Simulation summary

LaNi2P2 (space group I4/mmm) (using the CaNi2P2 cell parameters) was studied in DFT-PBEsol, where its resistivity from phonons at 300 K (in the basal plane) equals 20.72 μΩ cm, its resistivity from phonons at 300 K (along c) equals 12.11 μΩ cm, its electron-phonon coupling constant λ equals 0.264 and its electrons' mean free path at 300 K equals 10.38 nm. In the lab, unstrained LaNi2P2 (I4/mmm) shows a resistivity of 152 μΩ cm (polycrystal, 300 K, four-probe ac).